DFT results

At the r2SCAN+rVV10 level, Na2HgO2 [I4/mmm] shows a net magnetic moment μ of 0.00 μ_B/atom.
According to r2SCAN+rVV10, the Zr4TiSiSb2(110) surface [I4/mcm] has a surface formation energy of 1.68 J/m².
At the r2SCAN level, the ScTi(100) surface [Pbcm] shows a r2SCAN-calculated adsorption energy E_ads for CO of -3.831 eV.
At the r2SCAN level, a neutral vacancy on the Fe sublattice in Zr2MnFe3 [P6_3/mmc] shows a change in total cell magnetization due to one vacancy of -0.91 Bohr magnetons.
According to r2SCAN, SrPd2Al [Pmmn] has a formation energy of -0.79 eV per atom.
According to HSE06, Ruddlesden–Popper Sr4Ti3O10 has a net magnetic moment μ of 0.00 μ_B/atom.
According to r2SCAN, Y2Zr3Si4 [P2_1/c] has a volume per atom of 20.2 Å³ per atom.
At the r2SCAN+rVV10 level, La5GeTe4 [I4/m] shows a crystal density of 6.39 g/cm³, a formation energy with respect to competing phases of 7 meV/atom, a cohesive energy Ec of 5.26 eV per atom and a DOS at the Fermi level of 0.53 per eV per atom.
According to r2SCAN, Sc32AuSb31 [Im-3m] (remark: the magnetic order is undecided) has a highest magnetic moment on any atom of 0.17 Bohr magnetons, a volume magnetization μ0M of 0.05 T, a magnitude of the spin polarization at the Fermi level of 46 % and an energy gain of the FM state over the most stable alternative spin configuration of 0.0 meV per magnetic atom.
At the r2SCAN level, skutterudite Co2Ge3Se3 shows a volume per atom of 17.8 Å³ per atom. As measured, Co2Ge3Se3 (R3) has a volume of 17.86 Å³/atom (diffraction).
According to r2SCAN, BaGdO2 [R-3m] has a G-modulus of 64 GPa and a Young's modulus E of 159 GPa.
According to r2SCAN, Cu6MgS6 [R-3m] has a lowest E_f (antisite pair) of 0.51 eV.
According to r2SCAN with the RPA's correction, LiPd3 [Pm-3m] has a mean formation energy of a set of vacancies (RPA-corrected) of 1.45 eV.
At the r2SCAN+rVV10, against HSE06's band edges level, S at an interstitial site in InAsSe3 [Cmc2_1] shows a donor level below the CBM of 1.05 eV and a deepest defect level measured from the nearest band edge of 0.17 eV.
According to DD-RSH-CAM with spin-orbit coupling, cubic spinel ZnIn2O4 has a computed smallest vertical gap relative to the band gap Eg, both from DD-RSH-CAM of 0.02 eV.
At the r2SCAN+rVV10 level, LiGaPo2 [I-42d] shows a formation energy of -0.48 eV per atom.